Computed values

SevenNet-l3i5+D3(BJ) (machine-learned potential) run on Bi₃SbSe₂Te₄ in R3m, no. 160 finished: formation energy = -0.3 eV per atom
vdW-DF3-opt2 run on MoAl₃ in P6₃/mmc, no. 194 finished: formation energy = -0.1 eV per atom
r2SCAN+SOC run on Zn₄STe₃ in Cm, no. 8 finished: formation energy = -0.6 eV per atom
DFT (PBEsol) run on LaIr₃B₂ in P6/mmm, no. 191 finished: volume per atom = 14 Å³/atom; vs experimental value: volume 13.82 Å³/atom (diffraction)